ScGa₃O₆ (Cm, no. 8), (001) plane strained biaxially by +2.4%; HSE; theoretical smallest direct gap: 4.448 eV
Pb2YNbO6 (Fm-3m); r2SCAN0; theoretical smallest direct gap: 4.663 eV
Ba₂SnTiO₆ (P4/mmm, no. 123), [100]–[001] shear strain: +1.5%; GGA-PBE; theoretical smallest direct gap: 2.568 eV
WMoS₂Se₂, nanosheet, ε_biax = -0.8% in plane; HSE; theoretical smallest direct gap: 2.365 eV
K₂AgBiI₆ (Fm3̄m, no. 225); GGA-PBEsol; theoretical smallest direct gap: 1.481 eV
In₂AlP₂As (P3m1, no. 156); PBEsol+D3(BJ); theoretical smallest direct gap: 0.780 eV
Al₂AsSb (R3m, no. 160), +2% [112̄0] uniaxial strain; PBE0; theoretical smallest direct gap: 1.600 eV
InGaN₂ (P3m1, no. 156), external pressure of 6 GPa; GW (G0W0 from PBE); theoretical smallest direct gap: 0.993 eV; vs expt.: In0.5Ga0.5N (alloy, wurtzite, P63mc): band gap = 1.75 eV (film, 295 K, optical absorption)
Nb₂O₅ (niobium pentoxide) (Pmmn, no. 59), +2% uniaxial deformation along [001], cell otherwise fixed; AM05; theoretical smallest direct gap: 3.007 eV; vs expt.: unstrained Nb2O5 (orthorhombic T-phase, Pbam): band gap = 3.42 eV (powder, UV-vis spectroscopy)
cubic strontium titanate (Pm3̄m, no. 221), (110) plane strained biaxially by -3.6%; HSEsol; theoretical smallest direct gap: 3.287 eV; vs expt.: unstrained SrTiO3 (cubic perovskite, Pm-3m): smallest direct gap = 3.77 eV (single crystal, 300 K, spectroscopic ellipsometry)
SrPbPBr, nanosheet; PBE0@PBE; theoretical smallest direct gap: 2.635 eV
SiGe (Ama2, no. 40); PBE0; theoretical smallest direct gap: 1.738 eV
Pb2HfTiO6 (Pmm2); GGA-PBE; theoretical smallest direct gap: 2.377 eV
wurtzite aluminum arsenide (P6₃mc, no. 186); optB86b-vdW; theoretical smallest direct gap: 1.753 eV; vs expt.: AlAs (zinc blende, F-43m): smallest direct gap = 3.03 eV (300 K)
InB₃N₄ (Pmm2, no. 25); LDA (remark: doubtful: the gap is so narrow that the bands may be crossed or inverted); theoretical smallest direct gap: 0.678 eV
W₂S₃Se (P6̄m2, no. 187), 15% unlike-species pairs, P6̄m2 ordering; r2SCAN+D3(BJ); theoretical smallest direct gap: 1.161 eV
InGaSe2 (P63mc), -1.5% biaxial strain in the (0001) plane; RPBE+D3(BJ); theoretical smallest direct gap: 0.837 eV
Al₂Se₂ClBr (Pmm2, no. 25), (001) plane strained biaxially by +2.4%; PBE+D3; theoretical smallest direct gap: 1.547 eV
24R-silicon carbide, external pressure of 8 GPa; GGA-PBE; theoretical smallest direct gap: 2.813 eV; vs expt.: SiC (3C, F-43m) at ambient pressure: smallest direct gap = 6.0 eV (298 K)
MgZnO₂ (P6̄m2, no. 187), (101̄0) plane strained biaxially by -0.75%; GGA-PBEsol; theoretical smallest direct gap: 1.936 eV; vs expt.: MgZnO2 (alloy, P63mc): band gap = 4.5 eV (film)
Zn₃STe₂ (C222, no. 21); HSE06@PBE; theoretical smallest direct gap: 2.000 eV
SiGe₃ (P4̄m2, no. 115); HSE; theoretical smallest direct gap: 1.216 eV
WMo₃Te₈ (P6̄m2, no. 187), -2% [112̄0] uniaxial strain; rVV10; theoretical smallest direct gap: 0.918 eV
SnSO₄ (stannous sulfate) (Pnma, no. 62); GGA-PBEsol; theoretical smallest direct gap: 4.070 eV
YI₃ (yttrium iodide), nanosheet, lattice fixed to that of SbI₃; GGA-PBEsol; theoretical smallest direct gap: 3.078 eV
SnGeSe₂ (Pmn2₁, no. 31); GW (G0W0 from PBEsol); theoretical smallest direct gap: 1.176 eV
Pb₂MgS₂Se (P3̄m1, no. 164), +3% (0001) biaxial strain, out-of-plane dimension fixed; PBE0; theoretical smallest direct gap: 1.925 eV
K₂SeBr₆ (potassium hexabromoselenate) (Fm3̄m, no. 225), +0.5% [110] uniaxial strain; PBE0; theoretical smallest direct gap: 3.433 eV
PdSeO₄ (palladium selenate) (C2/c, no. 15), [100]–[010] shear strain: +3.6%; SCAN; theoretical smallest direct gap: 1.824 eV
ScSbSe₂Te (R3m, no. 160); HSE; theoretical smallest direct gap: 0.754 eV
half-Heusler TiPtGe, +2.4% [001] uniaxial strain; LAK; theoretical smallest direct gap: 1.962 eV
AlB₃As₄ (P4̄3m, no. 215), (001) plane strained biaxially by -4.5%; GW (G0W0 from PBEsol); theoretical smallest direct gap: 0.840 eV